Crystal  Space group  System  Method  Remark  Electron affinity [eV]  experimental value
Bi₂Sb₂SeTe₅  -  two-dimensional structure  PBE  doubtful  4.10  -
ordered In₀.₂Al₀.₈Sb  Imm2  (100) slab, 6.7 Å film  PBE  -  4.71  -
MgIn2Se4  R-3m  sheet, 1 layer  HSEsol  -  4.39  -
HfZrO4  P21/c  (001) surface, 5.4 Å film  PBE  -  3.14  -
NbSeSBr₂  C2/m  two-dimensional structure, 1 layer  revPBE  -  4.11  -
In2AlAs3  I-4m2  (100) surface, 4.2 Å film  r2SCAN  -  3.53  -
magnesium tantalate (MgTa₂O₆)  P4₂/mnm  (100) slab, 9.5 Å film  LDA  -  5.13  -
InAl₂BP₄  P3m1  (112̄0) slab, 5.6 Å film  PBE0@PBE  -  4.16  -
In2Ga3P2As3  Imm2  (010) surface, 4.1 Å film  LAK  -  3.58  -
In₂GaSb₃  I4̄m2  (100) slab, 9.2 Å film  PBE  -  4.03  -
LuYO₃  P3m1  (112̄0) slab, 7.2 Å film  BLYP  -  1.60  -
tetragonal lead monoxide  -  two-dimensional structure, 2 layers  LDA  -  2.65  -
wurtzite SiGe  P63mc  (11-20) surface, 5.9 Å film, hydrogen-capped  HSE06@PBE  -  2.65  -
InGaAl₂P₄  P3m1  (112̄0) slab, 9.8 Å film  PBEsol  -  4.00  -
P-gold monobromide  -  two-dimensional structure, 3 layers  PBE+D3(BJ)  -  3.69  -
ZrO2  C2/m  (100) surface, 12.6 Å film  revPBE  -  2.61  ZrO2 (phase not stated): electron affinity = 2.4 eV
Ge₄Si₃C  Cm  (010) slab, 9.4 Å film  SCAN  -  4.67  -
tantala (Ta₂O₅)  Pmmn  (010) slab, 19.5 Å film  HSE06@PBE  -  3.90  Ta2O5 (phase not stated): electron affinity = 3.3 eV
ordered Mg₀.₅Zn₀.₅Se  -  (112̄0) slab, about 8 Å thick ({110} on the underlying cubic axes)  PW91  -  3.66  -
1T-tin(IV) selenide  P3̄m1  two-dimensional structure, 3 layers  PBEsol+D3  -  5.38  SnSe2 (P-3m1): electron affinity = 5.18 eV (n-type)
In₂Al₂PAs₃  Cm  (010) slab, 4.1 Å film  LDA  -  3.93  -
Ge₂SbAuTe₅  P3m1  (112̄0) slab, 4.3 Å film  PBE  -  3.96  -
2H-SnS2  P-3m1  sheet, 1 layer  B3LYP  -  4.74  SnS2 (P-3m1): electron affinity = 4.16 eV (single crystal, 300 K, slight surface contamination, possible band bending, XPS and IPES)
rhombohedral lanthanum gallate  -  (112̄0) slab, 8.4 Å film  RPBE  -  3.13  -
BiSbSTe₂  -  two-dimensional structure  HSEsol  doubtful  4.01  -
ScHO2  Cmc21  sheet, 2 layers  HSE06  -  0.89  -
CsRbSnF₆  P3m1  (112̄0) slab, 12.4 Å film  HSE06  -  2.36  -
InGaAsBi  R3m  (11-20) surface, 8.8 Å film  PBEsol  -  3.89  -
NaInSeTe  C2/m  (100) surface, 12.0 Å film  PBEsol  -  4.12  -
zinc blende ZnS  -  (110) slab, 11.4 Å film  r2SCAN  -  3.39  electron affinity = 3.8 eV ((110) face, photoemission ionisation energy minus band gap)
GeSi₅  Imm2  (100) slab, 7.8 Å film, hydrogen-capped  LDA  -  3.68  -
SnSSe  Cm  two-dimensional structure, 2 layers  LDA  doubtful  5.57  -